## monoclinic Fe3Ni7 (space group C2/m)
DFT (LDA) results
net spin moment: 1.26 μ_B/atom
expt.: Fe0.3Ni0.7 (alloy, Fm-3m): saturation moment per atom 1.26 μB (magnetisation)

## rhombohedral Hf2GeSb (space group R3m), neutral N interstitial, 28-atom cell, from the pure elements
DFT-r2SCAN results
remark: doubtful
formation enthalpy: -0.33 eV

## Mg3PdAl3Ge2 (space group P-62m), (10-10) surface, 5.8 Å film
WC results
remark: doubtful: it includes the strain energy of another functional's geometry
surface formation energy: 1.05 J m-2

## orthorhombic SrO4Cl2 (space group Ccce), nanosheet, 1 layer
rev-vdW-DF2 results
cleavage energy Ecl: 0.27 J m-2